DFT results

formula	space group	system	functional	remark	highest spin moment of any atom [μ_B]	experimental value
RbCuMnS2	I-4m2	-	mBJ	-	4.183	-
lambda-MnO2	-	-	hybrid DFT (HSE06)	not the ground state	2.810	MnO2 (P42/mnm): ordered moment = 2.34 μB (for Mn)
RbFeS2	C2/c	(001) face, 9.5 Å thick	DFT (LDA)	-	1.981	-
BaCuF6	R-3m	-	hybrid DFT (HSE06)	-	0.808	-